Computed values

DFT (r2SCAN) run on WC-type vanadium(III) nitride [P-6m2, No. 187] finished: bulk modulus = 356 GPa; vs measured: VN (Fm-3m): bulk modulus = 268 GPa (single crystal, film, Voigt-Reuss-Hill average of measured single-crystal elastic constants)
hybrid DFT (HSE06) run on monoclinic Cs2BaTiS5 [P21, No. 4] finished: calculated band gap = 1.30 eV
DFT (r2SCAN) run on orthorhombic MnAu6Zn [Cmce, No. 64] (remark: the magnetic order is undecided) finished: largest atomic moment = 4.32 μB, magnetisation = 0.38 T, size of the spin polarisation at Fermi level = 3 %, lead of parallel spins over the best other order = 0.0 meV per magnetic atom
r2SCAN+rVV10 run on monoclinic AgGaSn2Bi4 [Cm, No. 8] finished: volume = 30.9 Å³/atom
DFT (r2SCAN) run on trigonal CaCdSe2 [P3m1, No. 156] finished: density = 4.60 g/cm³, cohesive energy = 3.49 eV/atom
hybrid DFT (HSE06) run on cubic Na4Ba8IBr3O24 [Pm-3m, No. 221] finished: calculated band gap = 3.01 eV
DFT (r2SCAN) run on monoclinic MoMn4C2 (310) surface [C2/c, No. 15] finished: work function = 4.01 eV
r2SCAN+rVV10 run on chalcopyrite zinc tin nitride finished: shear modulus = 68 GPa, Young's modulus = 177 GPa